Computed values

r2SCAN meta-GGA predicts that Ca<sub>4</sub>GeSeS<sub>4</sub> in Pmn2<sub>1</sub>, #31 has a cell volume per atom of 23.2 Å³/atom.
r2SCAN meta-GGA predicts that Li<sub>2</sub>WO<sub>4</sub>-I has a cell volume per atom of 13.5 Å³/atom. As measured, Li2WO4 (R-3) has a volume of 13.61 Å³/atom (diffraction).
r2SCAN meta-GGA predicts that Ca<sub>2</sub>PdTiO<sub>6</sub> in P2<sub>1</sub>/m, #11 has a cell volume per atom of 11.3 Å³/atom.
r2SCAN meta-GGA gives Rh2Cd5 in Pbam a cell volume per atom of 18.9 Å³/atom.